Computed values

crystal & space group & system & method & remark & result & experiment \\
\hline
tetragonal Pd2GeSi & P4/mmm, no. 123 & - & PBEsol & - & theoretical bandgap energy 0.00 eV & - \\
tetragonal TaW & P4/nmm, no. 129 & 4:4 superlattice & EAM (force field) & - & average volume per atom 16.8 A^3/atom & - \\
Mg3STe2 & I-4m2 & - & PBEsol & - & mass per unit volume 3.406 g/cm^3; mean nearest-neighbor separation 2.633 angstrom; lattice parameter a 4.402 angstrom; c-axis lattice parameter 18.13 angstrom; average distance from the Mg site to its 4 nearest neighbors 2.676 angstrom & - \\
pyrite-type RhSe2 & - & - & PET-OMAD-S (machine-learned potential) & without LO-TO splitting & maximum zone-center phonon frequency (no LO-TO splitting) 220 cm-1 & - \\
hexagonal TaN & P-62m, no. 189 & shear strain of +4.5% between the [11-20] and [1-100] directions & PBEsol & - & DOS within ~0.2 eV of EF 0.101 states/eV per atom; polarization-averaged intraband plasma energy 3.239 eV; ρ × λ (directional average) 34.55 10⁻¹⁶ Ω m²; E(ε) − E(0) 11.86 meV/atom; σ_shear 7.487 GPa & - \\
cubic VFe2In & Fm-3m, no. 225 & - & r2SCAN & doubtful: it includes the strain energy of another functional's geometry & enthalpy of formation 0.27 eV/atom & - \\
Cu & - & at 1.5 GPa & PBEsol & - & average volume per atom 11.2 A^3/atom & Cu (Fm-3m) at ambient pressure: volume = 11.81 Å³/atom (diffraction) \\
Mo & Im-3m & at 10 GPa & r2SCAN & - & electrical resistivity at 300 K 4.7 μΩ cm & Mo (Im-3m) at ambient pressure: resistivity = 5.2 μΩ cm (bulk) \\